| Compound | Space group | measured | Functional | Remark | Result |
|---|---|---|---|---|---|
| Sc2ZnSiO6 | R3, No. 146 | - | HLE16 | - | mean electronic dielectric constant ε∞ 3.898; static refractive index n(0) averaged over directions 1.974; birefringence Δn (ne − no) -0.056 |
| PbZn2HgSe2Te2 | Cm, No. 8 | - | PBEsol | doubtful | mean electronic dielectric constant ε∞ 10.93; static refractive index n(0) averaged over directions 3.306 |
| Cs4Cd2SeS3 | Cm, No. 8 | - | PBEsol | - | mean electronic dielectric constant ε∞ 4.290; static refractive index n(0) averaged over directions 2.071 |
| zinc orthostannate | Imma, No. 74 | Zn2SnO4 (Fd-3m): electronic permittivity = 4.06 (film, optical reflectance), refractive index = 2 | r2SCAN | doubtful | mean electronic dielectric constant ε∞ 4.798; static refractive index n(0) averaged over directions 2.191 |